First-principles data

GeSeF2 [I-4m2]
functional: r²SCAN+D4
mean atomic volume: 19 Å³ per atom

lithium osmium beryllium silicide (LiOsBe3Si) [R3m]
functional: DFT-PBEsol
mean atomic volume: 10 Å³ per atom

Pb4HgTe5 [R-3m]
functional: r²SCAN+rVV10
mean atomic volume: 33 Å³ per atom

rubidium lithium titanium oxide (RbLiTiO3) [Cmcm]
functional: DFT-PBEsol
mean atomic volume: 13 Å³ per atom

cesium lead bismuth sulfide (CsPbBiS3) [P3m1]
functional: DFT (r2SCAN)
mean atomic volume: 30 Å³ per atom

PdInSb [F-43m]
functional: r²SCAN+rVV10
mean atomic volume: 22 Å³ per atom

K2SnCl2F4 [I4/mmm]
functional: DFT (r2SCAN)
mean atomic volume: 23 Å³ per atom

Ca2SnAsBr5 [P3m1]
functional: r²SCAN+rVV10
mean atomic volume: 32 Å³ per atom

YNiAsH [P3m1]
functional: DFT (r2SCAN)
mean atomic volume: 14 Å³ per atom

calcium indium iodide (CaInI3) [Cmcm]
functional: r²SCAN+rVV10
mean atomic volume: 39 Å³ per atom

intermetallic YNi2Bi2 [P-3m1]
functional: DFT (r2SCAN)
mean atomic volume: 22 Å³ per atom

Ba3NbSb2NTe [Pnma]
functional: DFT (r2SCAN)
mean atomic volume: 37 Å³ per atom

SrGa2AsH2 [Cm]
functional: DFT (r2SCAN)
mean atomic volume: 19 Å³ per atom

Aurivillius-phase barium bismuth niobate
functional: DFT (r2SCAN)
mean atomic volume: 14 Å³ per atom

Cs2NaRhF6 [Fm-3m]
functional: r²SCAN+rVV10
mean atomic volume: 16 Å³ per atom

barium niobium oxide (Ba2Nb2O5) [P4/mmm]
functional: DFT (r2SCAN)
mean atomic volume: 15 Å³ per atom

intermetallic LuSc2Ru [I-42m]
functional: DFT (r2SCAN)
mean atomic volume: 22 Å³ per atom

RbTlF4 [Pbcm]
functional: DFT (r2SCAN)
mean atomic volume: 18 Å³ per atom

RbZn2AsTe [P4/mmm]
functional: hybrid DFT (HSE06)
mean atomic volume: 28 Å³ per atom

barium magnesium manganese antimonide (Ba2Mg3MnSb4) [P3m1]
functional: r²SCAN+rVV10
mean atomic volume: 32 Å³ per atom

Ba4ThTi3O12 [R3m]
functional: DFT-PBEsol
mean atomic volume: 14 Å³ per atom

gallium sulfide (Ga6S7) [P3m1]
functional: DFT (r2SCAN)
mean atomic volume: 22 Å³ per atom

potassium thallium chloride (KTlCl) [Cmcm]
functional: r²SCAN+rVV10
mean atomic volume: 31 Å³ per atom

lithium cadmium arsenide (Li4CdAs2) [R3m]
functional: r²SCAN+rVV10
mean atomic volume: 17 Å³ per atom

actinium hafnium oxide (Ac2HfO5) [Pnma]
functional: DFT (r2SCAN)
mean atomic volume: 15 Å³ per atom

Cs2NbO3F [Cmc2_1]
functional: r²SCAN+rVV10
mean atomic volume: 18 Å³ per atom

hafnium titanium hydride (HfTiH3) [Cmme]
functional: DFT (r2SCAN)
mean atomic volume: 9 Å³ per atom

nickel manganese oxide (Ni3MnO4) [R-3m]
functional: r²SCAN+U
mean atomic volume: 10 Å³ per atom

BiCdO2Br [Cmcm]
functional: r²SCAN+D4
mean atomic volume: 19 Å³ per atom

double perovskite Ba2MgWO6 [Fm-3m]
functional: DFT (r2SCAN)
mean atomic volume: 13 Å³ per atom
measured: volume 13.32 Å³/atom (diffraction)

KLiTe [P4/nmm]
functional: hybrid DFT (HSE06)
mean atomic volume: 30 Å³ per atom
measured: volume 30.12 Å³/atom (diffraction)

calcium tin fluoride (CaSn2F6) [Fmm2]
functional: r²SCAN+rVV10
mean atomic volume: 16 Å³ per atom
measured: CaSn2F6 (P-1): volume 16.73 Å³/atom (diffraction)